Computed values

- naphthalene (C10H8), 1.5 GPa: HSE06+D3 volume per atom 8.6 A^3/atom [measured: C10H8 (P21/c) at ambient pressure: volume = 9.51 Å³/atom (293 K, diffraction)]
- Hf2TiSe6 (R-3, rhombohedral), same cell size and shape as Hf2ZrSe6: GW (G0W0 from HSE06) computed E_g (direct) 1.841 eV
- TlSbF6 (R-3m), started as R-3m: DFT (LDA) volume per atom 15.0 A^3/atom
- C10H8Cl2CuI2N2 (P-1, triclinic), uniaxial [100] strain of +1.5%: rVV10 hole effective mass (harmonic mean over directions) 1.953 m_e, largest atomic spin magnetic moment 0.530 μ_B, E(ε) − E(0) 0.179 meV/atom, stress along the uniaxial loading direction (positive for tension) 0.169 GPa
- Hf2InP (P6_3/mmc, hexagonal), +1.5% biaxial strain parallel to (0001): DFT-PBEsol near-Fermi-level density of states (DOS, window half-width ≈ 0.2 eV) 0.306 states/eV per atom, E(ε) − E(0) 4.212 meV/atom, average in-plane normal stress (+ tensile, − compressive) 2.321 GPa
- TiNbBi (P4/nmm, tetragonal): DFT-PBEsol (remark: without LO-TO splitting) ω_max(Γ) 264 cm⁻¹
- CaTiIrAl (P4/nmm, tetragonal): RPA@r2SCAN energy difference ΔE with respect to the F-43m ordered configuration 99.19 meV/atom
- alpha-GeS, +1.8% shear deformation between [010] and [001]: PBE0-1/3 optical absorption threshold at 10 per micron 3.781 eV, optical reflectivity at a wavelength of 589 nm 25.68 %, refractive index n (λ = 589 nm) 3.055, refractive index n (λ = 193 nm) 3.288, k at 193 nm 2.769 [measured: unstrained GeS (Pnma): refractive index = 3.267 (at 589 nm)]
- RuCo4Ni3 (Pmm2, orthorhombic): MGGAC near-Fermi-level density of states (DOS, window half-width ≈ 0.2 eV) 0.853 states/eV per atom, spin polarization around the Fermi energy -44.47 %, largest atomic spin magnetic moment 2.030 μ_B
- YSi2 (C2/m, monoclinic): DFT (LDA) near-Fermi-level density of states (DOS, window half-width ≈ 0.2 eV) 0.216 states/eV per atom, Voigt–Reuss–Hill shear modulus 62.66 GPa, VRH-averaged elastic modulus E 155.9 GPa, energy difference ΔE with respect to the I41/amd phase -23.98 meV/atom, Poisson's ratio (Hill) 0.244, polycrystalline longitudinal sound velocity 6.565 km/s
- Fe3Pd2Ni (Imma, orthorhombic), +0.8% biaxial strain parallel to (001): DFT-PBEsol largest Fe–ligand distance in the first coordination shell 2.736 angstrom, strain perpendicular to the (001) plane -0.983 %
- In2Te2ClBr (Cm): HSE06+D3 electron band mass 0.36 m_e